DFT-r2SCAN gives a phosphorus dopant on a selenium site (next to 1 Hg and 3 Mg) in MgHgSe<sub>2</sub> in R3m (sublattice concentration 1/14) a calculated widest gap near the Fermi level of 0.738 eV and a calculated gap between filled and empty levels of 0.000 eV. PBE0@PBE predicts that HfZrBr<sub>8</sub> in P2 has a calculated widest gap near the Fermi level of 4.979 eV and a calculated gap between filled and empty levels of 4.979 eV. PBE+U predicts that MgTiO<sub>3</sub> in C2/m has a calculated widest gap near the Fermi level of 3.146 eV and a calculated gap between filled and empty levels of 3.146 eV. In the lab, MgTiO3 (R-3) shows a band gap of 3.7 eV (298 K). DFT-r2SCAN gives InGaAlN<sub>3</sub> in Cm a calculated widest gap near the Fermi level of 1.335 eV and a calculated gap between filled and empty levels of 1.335 eV. HSE06@PBE gives a neutral As-on-Al antisite (site 2 of 2) in Al2AsPO8 in P222 (24-atom cell) a calculated widest gap near the Fermi level of 3.838 eV and a calculated gap between filled and empty levels of 3.838 eV. DFT (LDA) predicts that Mo<sub>2</sub>S<sub>2</sub>SeTe in P3m1 has a calculated widest gap near the Fermi level of 0.256 eV and a calculated gap between filled and empty levels of 0.256 eV. HSE06@PBE gives a neutral carbon-on-silicon antisite defect (site 2 of 3) in HfSiC<sub>2</sub> in P3m1 (36-atom supercell) a calculated widest gap near the Fermi level of 1.295 eV and a calculated gap between filled and empty levels of 1.295 eV. DFT-HSE06 gives a neutral gallium-on-aluminum antisite defect (site 3 of 3) in GaAlN<sub>2</sub> in Cm (48-atom supercell) a calculated widest gap near the Fermi level of 3.971 eV and a calculated gap between filled and empty levels of 3.971 eV. SCAN gives GeSi<sub>3</sub> in P3m1 a calculated widest gap near the Fermi level of 0.513 eV and a calculated gap between filled and empty levels of 0.513 eV. HSE06@PBE predicts that wurtzite GaN has a calculated widest gap near the Fermi level of 3.214 eV and a calculated gap between filled and empty levels of 3.214 eV. Experiment gives GaN (P63mc) a band gap of 3.44 eV (direct). DFT-PBE predicts that a ruthenium dopant on a cobalt site in Hf<sub>2</sub>CoCuGe<sub>2</sub> in R3m (sublattice concentration 1/4) has a calculated widest gap near the Fermi level of 0.650 eV and a calculated gap between filled and empty levels of 0.000 eV. GFN1-xTB (tight binding) gives a chlorine dopant on a sulfur site in WSSe in P-6m2 (sublattice concentration 1/8) a calculated widest gap near the Fermi level of 0.781 eV and a calculated gap between filled and empty levels of 0.000 eV. As measured, WSSe (P3m1) has an optical gap of 1.89 eV (film, 1 layer, 4 K, reflectance contrast and photoluminescence).